Calculations on In4AlP5 (R3m) (+1% uniaxial strain along [0001]) with vdW-DF-cx yield a theoretical band gap of 0.99 eV. Measurements on Al0.2In0.8P (P63mc) find a band gap of 1.8 eV (nanostructure, 300 K, broad cathodoluminescence peak assigned to the shell).